DFT results

Crystal  Space group  Case  Functional  Result  measured
GeBi$_{2}$Sb$_{2}$Se$_{7}$  P3m1  -  rev-vdW-DF2  D$_{calc}$ 6.585 g/cm^3; average distance from each atom to its closest neighbor 2.859 Å; a-axis lattice constant 4.094 Å; unit cell dimension c 22.35 Å; average first-shell bond length around the Se site 2.927 Å  -
Sr$_{2}$CuCBr  P4/mmm  -  DFT (PBE)  D$_{calc}$ 4.678 g/cm^3; average distance from each atom to its closest neighbor 2.545 Å; a-axis lattice constant 5.555 Å; unit cell dimension c 3.805 Å; average distance from the Cu site to its 2 nearest neighbors 1.902 Å  -
Sc$_{2}$LuN$_{3}$  P-3m1  -  DFT (PBEsol)  D$_{calc}$ 7.209 g/cm^3; average distance from each atom to its closest neighbor 2.267 Å; a-axis lattice constant 3.219 Å; unit cell dimension c 7.878 Å; average distance from the Lu site to its 6 nearest neighbors 2.308 Å  -
CsCrCl3  P63/mmc  -  DFT (PBEsol)  D$_{calc}$ 3.650 g/cm^3; average distance from each atom to its closest neighbor 2.685 Å; a-axis lattice constant 7.124 Å; unit cell dimension c 6.030 Å; average distance from the Cr site to its 6 nearest neighbors 2.465 Å  a = 7.249, c = 6.228 Å (hexagonal, CsNiCl3 type)
TaTiBa$_{2}$O$_{6}$  Fm-3m  -  DFT (PBEsol)  D$_{calc}$ 7.554 g/cm^3; average distance from each atom to its closest neighbor 2.186 Å; a-axis lattice constant 8.078 Å; average distance from the Ba site to its 8 nearest neighbors 2.856 Å  -
AuRb  Pm-3m  biaxial ε$_{∥}$ = +2.25%, (001) plane  DFT (PBE)  D$_{calc}$ 6.161 g/cm^3; average distance from each atom to its closest neighbor 3.671 Å; shortest center-to-vertex distance in the Au coordination polyhedron 3.671 Å; distance from gold to the furthest atom in its first coordination sphere 3.671 Å; strain perpendicular to the (001) plane -1.408 %  unstrained AuRb (CsCl type, Pm-3m): density = 6.78 g/cm³
PbHCl  P6$_{3}$/mmc  -  DFT (PBEsol)  D$_{calc}$ 7.103 g/cm^3; average distance from each atom to its closest neighbor 2.551 Å; a-axis lattice constant 3.935 Å; unit cell dimension c 8.497 Å; average distance from the Pb site to its 3 nearest neighbors 2.272 Å  -
InNbO4  P-4m2  -  DFT (PBEsol)  D$_{calc}$ 6.744 g/cm^3; average distance from each atom to its closest neighbor 2.018 Å; a-axis lattice constant 3.504 Å; unit cell dimension c 5.450 Å; average distance from the In site to its 4 nearest neighbors 2.085 Å  -
TaAgAs$_{2}$  R-3m  -  DFT (PBEsol)  D$_{calc}$ 10.07 g/cm^3; average distance from each atom to its closest neighbor 2.687 Å; a-axis lattice constant 3.203 Å; unit cell dimension c 24.42 Å; average distance from the As site to its 3 nearest neighbors 2.621 Å  -
SnSSe  R3m  -  r2SCAN+D3(BJ)  D$_{calc}$ 5.323 g/cm^3; average distance from each atom to its closest neighbor 2.674 Å; a-axis lattice constant 3.671 Å; unit cell dimension c 18.43 Å; average distance from the Sn site to its 6 nearest neighbors 2.688 Å  -
rock-salt CuI  -  -  r2SCAN+D3(BJ)  D$_{calc}$ 6.974 g/cm^3; average distance from each atom to its closest neighbor 2.830 Å; a-axis lattice constant 5.661 Å; shortest interatomic distance involving Cu 2.830 Å  CuI (zincblende, F-43m): density = 5.686 g/cm³ (300 K, X-ray)
MgGeO$_{2}$  Cm  pressure: 2 GPa  rev-vdW-DF2  D$_{calc}$ 4.565 g/cm^3; average distance from each atom to its closest neighbor 1.961 Å; average distance from the Mg site to its 5 nearest neighbors 2.106 Å  -
Cs$_{2}$GeI$_{6}$  Fm-3m  uniaxially strained by -1.2% along [110]  DFT (PBEsol)  D$_{calc}$ 5.035 g/cm^3; average distance from each atom to its closest neighbor 3.031 Å; shortest center-to-vertex distance in the Ge coordination polyhedron 2.766 Å; distance from germanium to the furthest atom in its first coordination sphere 2.770 Å  -
Ga3PAsSb  Cm  -  DFT (PBE)  D$_{calc}$ 4.880 g/cm^3; average distance from each atom to its closest neighbor 2.461 Å; a-axis lattice constant 21.39 Å; b-axis length 4.124 Å; unit cell dimension c 7.145 Å; angle β between the conventional lattice vectors a and c 109.4 degrees  -
AlGa$_{4}$In$_{3}$As$_{8}$  Pm  -  DFT (PBE)  D$_{calc}$ 5.028 g/cm^3; average distance from each atom to its closest neighbor 2.517 Å; a-axis lattice constant 7.251 Å; b-axis length 4.172 Å; unit cell dimension c 13.85 Å; angle β between the conventional lattice vectors a and c 99.92 degrees  -
Re$_{4}$S$_{5}$Se$_{3}$  Cm  -  PBE+D3(BJ)  D$_{calc}$ 8.712 g/cm^3; average distance from each atom to its closest neighbor 2.419 Å; a-axis lattice constant 25.36 Å; b-axis length 3.056 Å; unit cell dimension c 5.755 Å; angle β between the conventional lattice vectors a and c 102.6 degrees  -
SnPbO$_{3}$  Amm2  -  DFT (PBE)  D$_{calc}$ 8.643 g/cm^3; average distance from each atom to its closest neighbor 2.127 Å; a-axis lattice constant 4.130 Å; b-axis length 5.868 Å; unit cell dimension c 5.929 Å; average distance from the Sn site to its 4 nearest neighbors 2.063 Å  SnPbO3 (phase not stated): density = 8.1 g/cm³
LaAu$_{3}$  P4/mmm  -  DFT (PBE)  D$_{calc}$ 13.21 g/cm^3; average distance from the Au site to its 12 nearest neighbors 3.190 Å  -
HfGeSi2N4O2  P1  -  DFT (PBE)  D$_{calc}$ 4.596 g/cm^3; average distance from each atom to its closest neighbor 1.726 Å; a-axis lattice constant 5.161 Å; b-axis length 5.597 Å; unit cell dimension c 5.622 Å; average distance from the Hf site to its 4 nearest neighbors 2.022 Å  -
Ga$_{3}$InTe$_{4}$  P3m1  -  PBE+D3(BJ)  D$_{calc}$ 5.582 g/cm^3; average distance from each atom to its closest neighbor 2.627 Å; a-axis lattice constant 4.132 Å; unit cell dimension c 16.79 Å; average distance from the Te site to its 3 nearest neighbors 2.725 Å  -
SnCdF$_{6}$  R-3  -  DFT (PBEsol)  D$_{calc}$ 4.715 g/cm^3; average distance from each atom to its closest neighbor 2.009 Å; a-axis lattice constant 5.348 Å; unit cell dimension c 14.72 Å; average distance from the Cd site to its 6 nearest neighbors 2.219 Å  a = 5.37, c = 14.47 Å (diffraction)
CdAl$_{2}$  I4/mmm  -  DFT (PBE)  D$_{calc}$ 4.869 g/cm^3; average distance from each atom to its closest neighbor 2.891 Å; a-axis lattice constant 3.035 Å; unit cell dimension c 12.32 Å; average distance from the Cd site to its 12 nearest neighbors 3.044 Å  -
Pt$_{2}$Pd$_{2}$GeSi$_{3}$  Pm  -  DFT (PBE)  D$_{calc}$ 10.10 g/cm^3; average distance from each atom to its closest neighbor 2.455 Å; a-axis lattice constant 5.689 Å; b-axis length 3.589 Å; unit cell dimension c 6.118 Å; angle β between the conventional lattice vectors a and c 90.14 degrees  -
ferrite (Fe)  -  biaxial ε$_{∥}$ = +3%, (001) plane  DFT (PBE)  D$_{calc}$ 7.887 g/cm^3; average distance from each atom to its closest neighbor 2.483 Å; shortest center-to-vertex distance in the Fe coordination polyhedron 2.483 Å; distance from iron to the furthest atom in its first coordination sphere 2.483 Å; strain perpendicular to the (001) plane -2.789 %  unstrained Fe (Im-3m): density = 7.86 g/cm³ (pure)